Calculated properties

Compound  Space group  Case  experiment  Method  Remark  Result
Al15Ti8IrO40  P1  -  -  HSE06  -  calculated SOC-corrected band gap 2.20 eV; mass density 4.10 g/cm3; decomposition energy (negative if stable) 46 meV atom⁻¹
OsSiS  Pmn21  -  -  r2SCAN+rVV10  -  V/N 15 Å3/atom
RbPt2Ge2  Fmmm  -  -  r²SCAN  -  modulus of rigidity 17 GPa; Young's modulus of elasticity 43 GPa
LaPr2AlN4  Ima2  -  -  r2SCAN+rVV10  -  V/N 16 Å3/atom
NaLiBi2Te2Se2  R-3m  (0001) surface  -  r2SCAN+rVV10  -  E_vac − E_VBM 4.8 eV
Cd2AlPaO6  P21/c  -  -  r²SCAN  -  K_0 180 GPa
WRe16OsAs42  Cm  (100) surface  -  RPBE  -  ΔE_H (RPBE) -0.23 eV
SmAl4C3N  C2/m  -  -  r²SCAN  4f moments left out  magnetic moment per atom 0.0 μ_B/atom
CaGa4O7  C2/c  -  -  HSE06  -  calculated band gap 4.5 eV
Fe5ZnB2  I4/mcm  -  -  r²SCAN  -  formation energy -0.1 eV per atom
Ca3InTe4  P4/nmm  -  -  r²SCAN  -  K_0 40 GPa
Ag2CdGeTe3Se  Cm  -  -  r2SCAN+rVV10  -  V/N 30 Å3/atom
RbAl6Si2F27  R32  -  -  r²SCAN  -  K_0 44 GPa
MgMn6Ge6  Cmmm  -  -  r²SCAN  -  V/N 15 Å3/atom
NbS2Cl2  C2/m  -  volume = 21.75 Å³/atom (diffraction)  optB86b-vdW  -  V/N 22 Å3/atom
Ca4Mg5Rh2O4  I4/mmm  -  -  r2SCAN+rVV10  -  modulus of rigidity 59 GPa; Young's modulus of elasticity 145 GPa
GeSi2O6  C2/c  -  -  r2SCAN+rVV10  -  m*_DOS,e 0.54 m0; hole density-of-states effective mass 2.79 m0; minimum energy separation to the next conduction band for states near the CBM 2.03 eV; lightest principal electron mass 0.50 m0; m*_e along the heaviest axis 0.62 m0; abs(E_c↑ − E_c↓) 0.00 eV
Sc2Sn3Br12  R3c  -  -  r2SCAN+rVV10  -  K_0 20 GPa
TlGa11Sb12  P3m1  (10-10) surface  -  r2SCAN+rVV10  -  specific surface energy 0.7 J/m2
TaNbIr  I4mm  -  -  r²SCAN  -  V/N 17 Å3/atom
NdTaO4  C2/c  -  -  r²SCAN  -  formation energy -3.5 eV per atom
SrAc2O4  I-42d  -  -  r²SCAN  -  calculated band gap 4.5 eV
CaHfN2  P63/mmc  -  -  r²SCAN  -  mass density 7.88 g/cm3; cohesion energy 6.29 eV per atom
BC18O2F15  P-1  -  -  r2SCAN+rVV10  -  magnetic moment per atom 0.0 μ_B/atom